| crystal | symmetry | system | functional | remark | calculated minimum vertical band gap [eV] | measured |
|---|---|---|---|---|---|---|
| CaMgF4 | Pmn21 | - | PBE0@PBE | - | 9.329 | - |
| Pb2ZrTiO6 | Amm2 | +2% uniaxial strain along [100], other dimensions held | PBE0 | - | 3.989 | - |
| GaAlN2 | R3m | - | r2SCAN | - | 1.012 | - |
| MgZnO$_2$ | Pmn2$_1$, No. 31 | - | GW (G0W0 from PBE) | - | 3.349 | MgZnO2 (alloy, P63mc): band gap = 4.5 eV (film) |
| CaGe2O5 | P-1 | +3% uniaxial strain along [010] | HSE06@PBE | - | 4.038 | - |
| Ge$_5$Si | P3m1, No. 156 | +1.5% biaxial strain in the (11-20) plane | PBEsol | doubtful: the gap is so narrow that the bands may be crossed or inverted | 0.027 | - |
| CdMgV$_2$O$_7$ | C2, No. 5 | - | r²SCANh | - | 4.042 | - |
| lutetium orthoaluminate | R3c, No. 161 | on the lattice of InAlO3 | HSE06@PBE | - | 7.114 | - |
| zinc-blende aluminum monophosphide | F$\bar{4}$3m, No. 216 | - | GW (G0W0 from LDA) | - | 3.989 | smallest direct gap = 3.63 eV (zincblende, 4 K, optical) |
| copper monoiodide | P4/nmm, No. 129 | -2% uniaxial strain along [110] | optB88-vdW | - | 1.433 | unstrained CuI (F-43m): band gap = 2.95 eV (298 K) |
| Cs2PbO3 | Cmc21 | - | HSE03 | - | 2.494 | - |
| InAl$_2$PAs$_2$ | Imm2, No. 44 | - | PBEsol | - | 1.210 | - |
| Ga$_2$YB$_3$N$_6$ | P3m1, No. 156 | - | PW91 | - | 1.163 | - |
| ScInB$_2$O$_6$ | R$\bar{3}$, No. 148 | +1.2% uniaxial strain along [1-100] | PBE | - | 4.362 | - |
| Hf$_2$ZrTiO$_8$ | P$\bar{4}$2m, No. 111 | - | HSE03 | - | 4.794 | - |
| 3R-MoSe2 | R3m | -1% biaxial strain in the (0001) plane | HSE06@PBE | - | 2.153 | unstrained MoSe2 (P63/mmc): smallest direct gap = 1.57 eV (300 K, A exciton transition energy, exciton binding not added) |